Simulation summary

At the MACE-MPA-0+D3(BJ) (machine-learned potential) level, Mo4SeS7 (Cm, #8) (+2.25% (001) biaxial strain) (remark: doubtful: this method may have relaxed the cell to another structure than the given one) shows a volume of 18.1 Å³/atom.
According to PBEsol, CdZnSnO4 (Imma) has a volume of 12.8 Å³/atom.
At the PBEsol level, Mg4GeHfO8 (P3m1, #156) shows a mean electron mass of 0.42 m_e.
According to LDA+U, MnPSe3 (manganese phosphorus triselenide) (C2/m, #12) (fixed MnPS3 cell) has a largest spin moment on one atom of 4.287 μB. In experiments on MnPSe3 (R-3), the ordered moment is 4.67 μB (for Mn, give or take 0.15, at 15 K, by neutron total scattering, on a powder).
According to PBEsol, Zr3Si3N8 (C2) has a volume of 11.8 Å³/atom.
According to LDA, Ti4CN3 (Cmmm, #65) (-2% (001) biaxial strain) has a density of states within about 0.2 eV of the Fermi level of 0.338 states/eV per atom, an energy relative to the unstrained cell of 15.91 meV/atom and a mean in-plane stress, positive in tension of -14.23 GPa.
According to RPBE, Ni2AgSn (F-43m, #216) has a lowest optical phonon at the zone centre (negative if imaginary) of 137.5 cm⁻¹.
At the LDA level, HfTi3NbN5 (R3m) (remark: doubtful: it includes the strain energy of another functional's geometry) shows an energy of formation of -2.24 eV/atom.
According to PET-OMAD-S (machine-learned potential), NaAgB2Se4 (I422) (at 2 GPa) has a volume of 17.4 Å³/atom.
According to PBEsol, MnS2 (Fd-3m) (+0.75% uniaxial strain along [111]) has a lattice constant a of 9.367 Å, a density of 3.849 g/cm³, a mean distance to the nearest neighbour of 2.304 Å, a shortest distance from Mn to its first shell of neighbours of 2.302 Å, a longest distance from Mn to its first shell of neighbours of 2.306 Å and a mean transverse strain of -0.262 %. In the lab, unstrained MnS2 (hauerite, Pa-3) shows a density of 3.5 g/cm³ (specific gravity of mineral).
At the PET-OMAD-S (machine-learned potential) level, TeSe (P4/mmm, #123) (uniaxial strain ε = -2.25% along [110]) shows a volume of 26.0 Å³/atom.
According to HSE06@PBE, NaLiTaNbO6 (C2, #5) has a computed band gap of 5.85 eV.
At the PBE level, Mn2FeCo (Pmm2, #25) (uniaxial strain ε = -2% along [001]) (remark: doubtful) shows a longest distance from Mn to its first shell of neighbours of 2.486 Å and a mean transverse strain of 0.504 %.
According to LDA, In2AlN3 (P-3m1, #164) (under 8 GPa pressure) (remark: doubtful) has a hole mass (harmonic mean over directions) of 0.648 m_e.
According to PBE, hcp lithium (P63/mmc, #194) (uniaxial strain ε = -2% along [11-20]) has a volume of 20.0 Å³/atom. Experimentally, unstrained Li (P63/mmc) has a volume of 21.34 Å³/atom (78 K, diffraction).
According to WC, wurtzite magnesium telluride (-2.4% (0001) biaxial strain) has a computed smallest direct gap of 2.346 eV. In the lab, unstrained MgTe (β, wurtzite, P63mc) shows a band gap of 3.49 eV (direct).